Formula & Symmetry & System & Method & Result & measured \\
\hline
CsNaCdO$_2$ & C2/m & - & GGA-PBEsol & theoretical minimum direct band gap 1.271 eV & - \\
NaKZnS$_2$ & P3m1 & - & r2SCAN0 & theoretical minimum direct band gap 2.219 eV & - \\
BeO & Pm-3n & at 5 GPa & PBE0 & theoretical minimum direct band gap 7.924 eV & BeO (bromellite, P63mc) at ambient pressure: band gap 10.2 eV \\
Sn5SSe3Te & R3m & - & HSE & theoretical minimum direct band gap 0.348 eV; hole conductivity effective mass (directional harmonic mean) 0.196 m0 & - \\
KIF$_2$ & P6$_3$/mmc & -1.5% biaxial strain in the (10-10) plane & HLE17 & theoretical minimum direct band gap 2.600 eV & - \\
Sc$_2$InGaO$_6$ & P$\bar{3}$m1 & - & GGA-PBEsol & theoretical minimum direct band gap 2.186 eV & - \\
B2NP & R3m & +0.75% biaxial strain in the (0001) plane & HISS & theoretical minimum direct band gap 2.983 eV; E$_{strain}$ 1.761 meV atom⁻¹; average in-plane stress (tensile positive) 4.347 GPa & - \\
MgSc2HfN4 & P2/m & - & HISS+SOC & theoretical minimum direct band gap 1.243 eV & - \\
lithium peroxide & P4$_2$/mnm & at 6 GPa & r2SCAN-L & theoretical minimum direct band gap 3.630 eV & LiO (P63/mmc) at ambient pressure: optical gap 3.0 eV (powder, 295 K, UV/Vis diffuse reflectance) \\
ordered In$_{0.6}$Al$_{0.4}$P & I$\bar{4}$m2 & - & TASK & theoretical minimum direct band gap 2.216 eV & In0.6Al0.4P (alloy, P63mc): band gap 2.23 eV (nanostructure, 300 K, photoluminescence) \\
zinc-blende beryllium selenide & - & +1% biaxial strain in the (001) plane & DFT-LDA & theoretical minimum direct band gap 4.280 eV & unstrained BeSe (zincblende, F-43m): smallest direct gap 5.5 eV (direct gap at zone centre) \\
ordered AlAs$_{0.2}$Sb$_{0.8}$ & R3m & +1% uniaxial strain along [1-100] & rMGGAC & theoretical minimum direct band gap 1.448 eV & - \\
Y$_2$In$_2$GaN$_5$ & R$\bar{3}$m & -2.25% biaxial strain in the (10-10) plane, other dimensions held & r2SCANh & theoretical minimum direct band gap 2.805 eV; E$_{strain}$ 18.80 meV atom⁻¹; average in-plane stress (tensile positive) -11.20 GPa & - \\
SiSeH2 & Cm & on the lattice of SiSH2 & HSE & theoretical minimum direct band gap 3.145 eV & - \\
ordered InP$_{0.75}$As$_{0.25}$ & P3m1 & - & r²SCAN & theoretical minimum direct band gap 0.742 eV & - \\
BaIn2P2 & P63/mmc & - & GW (G0W0@r2SCAN) & theoretical minimum direct band gap 0.726 eV & - \\